Simulation summary

Formula & Space group & Method & Result & expt. \\
\hline
Rb2SnBr5Cl & I4mm & r2SCAN+rVV10 shifted to the HSE06 gap & long-wavelength refractive index 1.86; high-frequency relative permittivity 3.46; refractive index at a wavelength of 589 nm 1.93; static electronic birefringence 0.024; birefringence at 589 nm 0.031; photon energy at which the direct absorption coefficient reaches 1 μm⁻¹ 2.91 eV & - \\
tavorite-type LiAl(PO4)F & - & r2SCAN shifted to the HSE06 gap & long-wavelength refractive index 1.57; high-frequency relative permittivity 2.45; refractive index at a wavelength of 589 nm 1.57; static electronic birefringence 0.015; birefringence at 589 nm 0.015; Abbe value 100 & refractive index 1.6 (amblygonite, at 589 nm, natural mineral), size of the birefringence 0.02 (amblygonite) \\
C3H12Ag2Br2N6S3 & P2/c & r2SCAN+rVV10 shifted to the HSE06 gap & long-wavelength refractive index 1.91; high-frequency relative permittivity 3.64; refractive index at a wavelength of 589 nm 1.96; static electronic birefringence 0.255; birefringence at 589 nm 0.279; Abbe value 23 & - \\
CsCaVO4 & P2_1/m, No. 11 & r2SCAN shifted to the HSE06 gap & long-wavelength refractive index 1.78; high-frequency relative permittivity 3.17; refractive index at a wavelength of 589 nm 1.81; static electronic birefringence 0.076; birefringence at 589 nm 0.083; Abbe value 35 & - \\
CaBi2O4 & R3m, No. 160 & r2SCAN shifted to the HSE06 gap+SOC & long-wavelength refractive index 2.40; high-frequency relative permittivity 5.76; refractive index at a wavelength of 589 nm 2.63; static electronic birefringence 0.010; birefringence at 589 nm 0.040; photon energy at which the direct absorption coefficient reaches 1 μm⁻¹ 2.48 eV & - \\
KGeH2 & P1, No. 1 & r2SCAN shifted to the HSE06 gap & long-wavelength refractive index 2.09; high-frequency relative permittivity 4.37; refractive index at a wavelength of 589 nm 2.31; static electronic birefringence 0.327; birefringence at 589 nm 0.583; photon energy at which the direct absorption coefficient reaches 1 μm⁻¹ 2.60 eV & - \\
C18H18Cu3N18Na2O6 & P-1, No. 2 & r2SCAN+rVV10 shifted to the HSE06 gap & long-wavelength refractive index 1.88; high-frequency relative permittivity 3.54; refractive index at a wavelength of 589 nm 2.00; static electronic birefringence 0.525; birefringence at 589 nm 0.659; photon energy at which the direct absorption coefficient reaches 1 μm⁻¹ 2.34 eV & - \\
TlBaClF4 & C2/m, No. 12 & r2SCAN shifted to the HSE06 gap & long-wavelength refractive index 1.54; high-frequency relative permittivity 2.37; refractive index at a wavelength of 589 nm 1.56; static electronic birefringence 0.127; birefringence at 589 nm 0.142; Abbe value 34 & - \\
Ag3InGa8Se14 & Cm, No. 8 & r2SCAN+rVV10 shifted to the HSE06 gap & long-wavelength refractive index 2.65; high-frequency relative permittivity 7.04; refractive index at a wavelength of 589 nm 2.90; static electronic birefringence 0.010; birefringence at 589 nm 0.023; photon energy at which the direct absorption coefficient reaches 1 μm⁻¹ 2.63 eV & - \\
Sr3Ga2S6 & C2/c, No. 15 & r2SCAN shifted to the HSE06 gap & long-wavelength refractive index 2.17; high-frequency relative permittivity 4.73; refractive index at a wavelength of 589 nm 2.25; static electronic birefringence 0.065; birefringence at 589 nm 0.073; Abbe value 21 & - \\
C6H12N4O6 & P21/c & r2SCAN+rVV10 shifted to the HSE06 gap & long-wavelength refractive index 1.61; high-frequency relative permittivity 2.59; refractive index at a wavelength of 589 nm 1.64; static electronic birefringence 0.180; birefringence at 589 nm 0.190; Abbe value 30 & - \\
C11H9BrO4 & P2_1, No. 4 & r2SCAN+rVV10 shifted to the HSE06 gap & long-wavelength refractive index 1.91; high-frequency relative permittivity 3.66; refractive index at a wavelength of 589 nm 2.07; static electronic birefringence 0.614; birefringence at 589 nm 0.899; photon energy at which the direct absorption coefficient reaches 1 μm⁻¹ 2.94 eV & - \\
CaRhIrO6 & P-31c, No. 163 & r2SCAN shifted to the HSE06 gap & long-wavelength refractive index 3.89; high-frequency relative permittivity 15.1; refractive index at a wavelength of 589 nm 1.62; static electronic birefringence 2.327; birefringence at 589 nm 0.658; photon energy at which the direct absorption coefficient reaches 1 μm⁻¹ 0.88 eV & - \\
15R-silicon carbide & - & r2SCAN shifted to the HSE06 gap & long-wavelength refractive index 2.50; high-frequency relative permittivity 6.24; refractive index at a wavelength of 589 nm 2.57; static electronic birefringence 0.037; birefringence at 589 nm 0.045; Abbe value 31 & refractive index 2.65 (15R, in the basal plane), electronic permittivity 6.52 (15R, in the basal plane, 300 K); SiC (15-layer polytype, R3m): size of the birefringence 0.0474 (doped, at 584 nm, interference fringes in a prism) \\
Rb3BS3 & P21/c & r2SCAN+rVV10 shifted to the HSE06 gap & long-wavelength refractive index 1.85; high-frequency relative permittivity 3.43; refractive index at a wavelength of 589 nm 1.91; static electronic birefringence 0.086; birefringence at 589 nm 0.103; Abbe value 21 & - \\
Cs2Ag2HfS4 & C222, No. 21 & r2SCAN+rVV10 shifted to the HSE06 gap & long-wavelength refractive index 2.16; high-frequency relative permittivity 4.68; refractive index at a wavelength of 589 nm 2.26; static electronic birefringence 0.062; birefringence at 589 nm 0.073; Abbe value 16 & - \\
CsNa2CuO2 & I4/mmm & r2SCAN shifted to the HSE06 gap & long-wavelength refractive index 1.86; high-frequency relative permittivity 3.46; refractive index at a wavelength of 589 nm 1.92; static electronic birefringence 0.007; birefringence at 589 nm 0.006; Abbe value 21 & - \\
CsRbTlSb & Imm2, No. 44 & r2SCAN shifted to the HSE06 gap+SOC & long-wavelength refractive index 3.33; high-frequency relative permittivity 11.1; refractive index at a wavelength of 589 nm 2.68; static electronic birefringence 1.171; birefringence at 589 nm 1.214; photon energy at which the direct absorption coefficient reaches 1 μm⁻¹ 0.68 eV & - \\
TlCo(SO4)2 & C2/m, No. 12 & r2SCAN+U shifted to the HSE06 gap & long-wavelength refractive index 1.91; high-frequency relative permittivity 3.67; refractive index at a wavelength of 589 nm 2.15; static electronic birefringence 0.082; birefringence at 589 nm 0.145; photon energy at which the direct absorption coefficient reaches 1 μm⁻¹ 2.36 eV & - \\
Rb3Gd(PO4)2 & P-3m1, No. 164 & r2SCAN shifted to the HSE06 gap & long-wavelength refractive index 1.60; high-frequency relative permittivity 2.56; refractive index at a wavelength of 589 nm 1.61; static electronic birefringence 0.008; birefringence at 589 nm 0.008; Abbe value 76 & - \\
C12H9Cl2CuN3S & Cc, No. 9 & r2SCAN+rVV10 shifted to the HSE06 gap & long-wavelength refractive index 1.97; high-frequency relative permittivity 3.88; refractive index at a wavelength of 589 nm 2.18; static electronic birefringence 0.442; birefringence at 589 nm 0.296; photon energy at which the direct absorption coefficient reaches 1 μm⁻¹ 1.95 eV & - \\
Ag2CdSiTeSe3 & Cm & r2SCAN+rVV10 shifted to the HSE06 gap & long-wavelength refractive index 2.71; high-frequency relative permittivity 7.34; refractive index at a wavelength of 589 nm 2.99; static electronic birefringence 0.096; birefringence at 589 nm 0.245; photon energy at which the direct absorption coefficient reaches 1 μm⁻¹ 1.45 eV & - \\
CdBO2(OH) & P21/c & r2SCAN shifted to the HSE06 gap & long-wavelength refractive index 1.73; high-frequency relative permittivity 2.98; refractive index at a wavelength of 589 nm 1.74; static electronic birefringence 0.085; birefringence at 589 nm 0.089; Abbe value 55 & - \\
Ba2AlS4 & P-1, No. 2 & r2SCAN+rVV10 shifted to the HSE06 gap & long-wavelength refractive index 2.12; high-frequency relative permittivity 4.50; refractive index at a wavelength of 589 nm 2.19; static electronic birefringence 0.062; birefringence at 589 nm 0.065; Abbe value 21 & - \\
Li5AlO4 (pentalithium aluminate) & Pmmn, No. 59 & r2SCAN shifted to the HSE06 gap & long-wavelength refractive index 1.60; high-frequency relative permittivity 2.55; refractive index at a wavelength of 589 nm 1.61; static electronic birefringence 0.026; birefringence at 589 nm 0.028; Abbe value 57 & - \\
Pb3TeO6 & R-3, No. 148 & r2SCAN shifted to the HSE06 gap & long-wavelength refractive index 2.23; high-frequency relative permittivity 4.98; refractive index at a wavelength of 589 nm 2.34; static electronic birefringence 0.022; birefringence at 589 nm 0.036; Abbe value 14 & - \\
SrPmAgTe3 & P2_1/m, No. 11 & r2SCAN+rVV10 shifted to the HSE06 gap & long-wavelength refractive index 2.81; high-frequency relative permittivity 7.88; refractive index at a wavelength of 589 nm 3.26; static electronic birefringence 0.051; birefringence at 589 nm 0.197; photon energy at which the direct absorption coefficient reaches 1 μm⁻¹ 1.74 eV & - \\
BaGe2As2 & P4_2mc, No. 105 & r2SCAN+rVV10 shifted to the HSE06 gap & long-wavelength refractive index 3.49; high-frequency relative permittivity 12.2; refractive index at a wavelength of 589 nm 4.64; static electronic birefringence 0.308; birefringence at 589 nm 0.541; photon energy at which the direct absorption coefficient reaches 1 μm⁻¹ 1.57 eV & - \\
perovskite NdTiO3 & - & r2SCAN+U shifted to the HSE06 gap & long-wavelength refractive index 2.25; high-frequency relative permittivity 5.07; refractive index at a wavelength of 589 nm 2.48; static electronic birefringence 0.063; birefringence at 589 nm 0.181; photon energy at which the direct absorption coefficient reaches 1 μm⁻¹ 2.29 eV & - \\
C4H8Br2CuN2O4 & C2/c, No. 15 & r2SCAN+rVV10 shifted to the HSE06 gap & long-wavelength refractive index 1.86; high-frequency relative permittivity 3.45; refractive index at a wavelength of 589 nm 1.95; static electronic birefringence 0.484; birefringence at 589 nm 0.613; Abbe value 9.8 & - \\
YFeGe2O7 & C2/m & r2SCAN+U shifted to the HSE06 gap & long-wavelength refractive index 1.88; high-frequency relative permittivity 3.53; refractive index at a wavelength of 589 nm 1.92; static electronic birefringence 0.050; birefringence at 589 nm 0.057; Abbe value 31 & - \\
MgGaCrO4 & P4122 & r2SCAN+U shifted to the HSE06 gap & long-wavelength refractive index 1.92; high-frequency relative permittivity 3.68; refractive index at a wavelength of 589 nm 1.95; static electronic birefringence 0.007; birefringence at 589 nm 0.007; Abbe value 39 & - \\